Calculated properties

Calculations on CoIn2Y (space group Cmcm, No. 63) with HSE06 yield a lowest optical phonon at the zone centre (negative if imaginary) of 86.96 cm⁻¹.
With HSE06, we obtain for Ba4ISbTe2 (space group I4/mmm, No. 139) a density of 4.914 g/cm³, a mean distance to the nearest neighbour of 3.467 Å, a lattice constant a of 7.059 Å, a lattice constant c of 14.29 Å and a mean distance from the I site to its 6 nearest neighbours of 3.615 Å.
With r²SCAN, we obtain for C4CaHgN4S4 (space group I-4, No. 82) (remark: doubtful: two programs disagree under PBEsol) a lattice constant c of 4.003 Å.
Calculations on Cs2KIn2I5 (space group C2/m) with PET-MAD-S 1.6 (machine-learned potential) yield a formation energy of -1.36 eV per atom.
With vdW-DF3-opt1, we obtain for Bi2BrLaO4 (space group P4/mmm, No. 123) (-1.6% uniaxial strain along [100]) an energy relative to the unstrained cell of 1.680 meV/atom and a uniaxial stress, positive in tension of -1.807 GPa.
Calculations on Ge3Se2Sn3Te4 (space group C2/m, No. 12) with PBEsol yield a shear modulus (Hill average) of 34.54 GPa, a Young's modulus (Hill average) of 84.40 GPa, a Poisson's ratio (Hill average) of 0.222, a longitudinal speed of sound in a polycrystal of 3.882 km/s, a transverse speed of sound in a polycrystal of 2.322 km/s and an elastic Debye temperature of 255.5 K.
Calculations on Si2Te (space group Cmcm, No. 63) (at 2 GPa) with r2SCAN+rVV10 (remark: without LO-TO splitting) yield a highest zone-center phonon of 511 cm⁻¹.
With r²SCAN, we obtain for In4P2AsSb (space group P3m1) (remark: without LO-TO splitting) a highest zone-center phonon of 320 cm⁻¹.
With r²SCAN, we obtain for AlAu2InS2Se2 (space group C2, No. 5) (-1% biaxial strain in the (010) plane) (remark: doubtful: two programs disagree under PBEsol) a lattice constant b of 11.87 Å, a lattice constant c of 5.629 Å, a shortest distance from Au to its first shell of neighbours of 2.308 Å and a longest distance from Au to its first shell of neighbours of 2.424 Å.
With HSE06, we obtain for GaNbO4 (space group C2/m) (-1.5% biaxial strain in the (001) plane) a calculated smallest direct gap of 5.507 eV.
With r²SCAN, we obtain for rocksalt cesium fluoride (space group Fm-3m, No. 225) a volume of 27.2 Å³ per atom. When it is measured, the volume is 27.11 Å³/atom (diffraction).
Calculations on HfIr (space group P4/mmm, No. 123) with SCAN yield a density of states within about 0.2 eV of the Fermi level of 0.630 states/eV per atom and a mean Fermi velocity of 5.693 10⁵ m/s.
Calculations on Ba3La4O9 (space group R3) with PBEsol yield an elastic constant C44 of 23.87 GPa, a highest zone-centre vibration of the computed cell of 589.7 cm⁻¹, a Poisson's ratio (Hill average) of 0.354, a longitudinal speed of sound in a polycrystal of 4.786 km/s, a transverse speed of sound in a polycrystal of 2.277 km/s and an elastic Debye temperature of 284.5 K.
With mBEEF, we obtain for BiCdInMg (space group Pmmm, No. 47) (-1.6% uniaxial strain along [001]) a volume of 24.9 Å³ per atom.
With optB88-vdW, we obtain for Al2SeSI2 (space group P-1) a calculated smallest direct gap of 1.888 eV.
With r2SCAN+D3(BJ)-ATM, we obtain for Ga2NSb (space group Pmc2_1, No. 26) (at 8 GPa) a density of states within about 0.2 eV of the Fermi level of 0.162 states/eV per atom.
Calculations on Mo2TaW5 (space group I4/mmm, No. 139) with r²SCAN yield a phonon-limited resistivity at 300 K of 4.7 μΩ cm.
With HSE06, we obtain for OS5Ti4 (space group C2, No. 5) a density of states within about 0.4 eV of the Fermi level of 0.248 states/eV per atom.
With HISS, we obtain for GaSiTa6 (space group Pm-3, No. 200) a calculated band gap of 0.00 eV.
With PET-OMAD-S (machine-learned potential), we obtain for Cr3Si (space group Pm-3n) (-1% biaxial strain in the (111) plane) a volume of 11.0 Å³ per atom. Experimentally, unstrained Cr3Si (Pm-3n) has a volume of 11.81 Å³/atom (diffraction).
With MS-PBEl, we obtain for Cu2GaZr (space group Fm-3m, No. 225) a formation energy of -0.36 eV per atom.
Calculations on β-gallium(II) sulfide (+3.38% shear strain between [1-100] and [11-20]) with PBE0-1/3 yield a calculated band gap of 3.56 eV. As measured, unstrained GaS (2H beta layered hexagonal, P63/mmc) has a band gap of 2.58 eV (300 K, optical absorption).
Calculations on AgBr5ISr (space group P1, No. 1) with PET-OMAD-S (machine-learned potential) yield a transverse speed of sound in a polycrystal of 1.071 km/s and an elastic Debye temperature of 107.5 K.
Calculations on BiKO2 (space group C2/c, No. 15) (+2% biaxial strain in the (010) plane) with B1WC yield a calculated smallest direct gap of 2.760 eV.